Simulation summary

| compound | symmetry | case | measured | method | remark | atomic volume [Å^3/atom] |
|---|---|---|---|---|---|---|
| MgCu2In2S5 | Cm | +4.5% biaxial strain in the (010) plane | - | PET-OMAD-S+D3(BJ) (machine-learned potential) | - | 22 |
| tetragonal TiRu | P4/mmm | - | TiRu (Pm-3m): volume = 14.42 Å³/atom (diffraction) | DFT (PBEsol) | - | 14 |
| monoclinic vanadium pentasulfide | P2_1/m | - | - | HSE06+D3(BJ) | - | 19 |
| rhombohedral MgHfN2 | R-3m | - | - | PET-MAD-S 1.6 (machine-learned potential) | - | 11 |
| Na2GaAlO4 | I-4 | - | - | DFT (r2SCAN) | - | 12 |
| Na2FeBr4 | Cmmm | - | - | DFT (PBEsol) | - | 28 |
| tetragonal CaPtMnSi2 | I-4m2 | - | - | DFT (LDA) | doubtful | 16 |
| Ca2SnO4 | Cmce | - | Ca2SnO4 (Pbam): volume = 13.02 Å³/atom (diffraction) | DFT (r2SCAN) | - | 14 |